| Crystal | Symmetry | Case | observed | Theory | Result |
|---|---|---|---|---|---|
| SnBeAg₂S₄ | No. 82 | - | - | DFT-r2SCAN | magnetic moment per atom 0.00 μB per atom |
| AlWCo₂ | No. 225 | - | - | DFT-r2SCAN | modulus of rigidity 117 GPa; modulus of elasticity in tension 302 GPa |
| Ba₅P₉ | No. 43 | - | - | r2SCAN+rVV10 | B0 44 GPa |
| Hg2InGa2AlS8 | P-4 | (100) surface | - | r2SCAN+rVV10 | χ (semilocal DFT) 5.03 eV; semilocal ionisation potential IP = E_vac − EV 7.12 eV |
| Ge₂MoN₄ | No. 187 | - | - | DFT-r2SCAN | magnetic moment per atom 0.00 μB per atom |
| Al₂HfSi | No. 139 | - | - | DFT-r2SCAN | modulus of rigidity 82 GPa; modulus of elasticity in tension 201 GPa |
| Sc23MoSe24S24 | P1 | - | - | DFT-HSE06 | calculated band-gap energy 1.80 eV |
| hcp Mg | P63/mmc | (0001) surface | work function = 3.84 eV (hcp, (0001) face) | r2SCAN+rVV10 | work function 3.88 eV |
| GeSe₂ | No. 43 | - | - | r2SCAN+rVV10, without spin-orbit coupling, over all directions | effective mass of electrons 1.59 m_e |
| FeMnSi | No. 62 | (101) face | - | DFT-r2SCAN | work function 4.29 eV |
| Al₄Ga₃Sb₇ | No. 44 | - | - | DFT-r2SCAN | mean atomic volume 29.2 A^3/atom |
| Ti₃Sc₂RbN₆ | No. 164 | - | - | DFT-r2SCAN | B0 188 GPa |